compound & symmetry & functional & volume [Å³ per atom] & measured \\
\hline
K2AgIn3Se6 & C2/c, monoclinic & DFT (r2SCAN) & 30.6 & volume 29.69 Å³/atom (293 K, diffraction) \\
Rb2ZrF6 & P-3m1, trigonal & hybrid DFT (HSE06) & 18.1 & volume 17.60 Å³/atom (diffraction) \\